Computed values

ScN (space group P63/mmc) by PBE0 → computed bandgap 2.1 eV; vs experimental value: ScN (Fm-3m): band gap 0.9 eV
ZrNbNi2 (space group Pm) by BLYP → atomic volume 16 Å3/atom
B1 InN by DFT-PBEsol (remark: without LO-TO splitting) → highest Γ-point phonon frequency 274 cm^-1; vs experimental value: InN (F-43m): highest zone-centre phonon 457 cm⁻¹ (film, Raman scattering)
AlN by DFT-PBEsol (remark: without LO-TO splitting) → highest Γ-point phonon frequency 718 cm^-1; vs experimental value: AlN (F-43m): highest zone-centre phonon 646 cm⁻¹ (film, infrared spectroscopic ellipsometry)
wurtzite GaSb (space group P63mc) by DFT-PBEsol → density ρ 5.579 g/cm³, ⟨dNN⟩ 2.642 Å, a-axis lattice constant 4.306 Å, c-axis lattice parameter 7.098 Å, mean bond length between the Sb site and its 4 nearest neighbours 2.645 Å; vs experimental value: GaSb (F-43m): density 5.6137 g/cm³ (single crystal, 298 K)
WMoSe3Te, ultrathin sheet, εyy = +1.5%, other strain components zero, y in-plane and ⊥ shortest lattice vector by DFT-r2SCAN → harmonic mean of the directional hole effective masses 0.530 m₀
1T-PtSe2 (space group P-3m1), external pressure of 3 GPa by DFT (LDA) → electronic density of states near the Fermi level (within about 0.2 eV) 0.251 states/eV per atom
ZrTaSi4 (space group F222), on the lattice of TiTaSi4 by DFT-PBEsol → electronic density of states near the Fermi level (within about 0.2 eV) 0.201 states/eV per atom
YNbO2S2 (space group P-4m2) by DFT-r2SCAN → computed bandgap 0.3 eV
Cd2SeTe (space group R3m), +3% (0001) biaxial strain, out-of-plane dimension fixed by PBE+D3(BJ) → computed Eg (direct) 0.207 eV
ScBN2 (space group P-6m2) by SCAN (remark: doubtful: it includes the strain energy of another functional's geometry) → formation energy per atom 0.0 eV per atom
AgPd (space group P3m1), (11-20) plane strained biaxially by +2.4% by AM05 → electronic density of states near the Fermi level (within about 0.2 eV) 0.721 states/eV per atom, mean Fermi speed 4.448 10⁵ m/s, strain energy per atom 12.99 meV per atom, avg. in-plane stress (+ = tension) 5.430 GPa
HfWO5 (space group Pmc21) by PET-OMat-S (machine-learned potential) → bulk modulus B0 46 GPa
AuBiH4 (space group Cmmm), external pressure of 1 GPa by rev-vdW-DF2 → d_max from Au to its first coordination shell 1.932 Å, volume change -1.902 %
Ge2Sb2Se2Te3 (space group Cm), +1% uniaxial deformation along [100] by DFT-PBEsol → atomic volume 29 Å3/atom
AgCuAl4 (space group P4/mmm) by MACE-MPA-0 (machine-learned potential) → formation energy per atom 0.1 eV per atom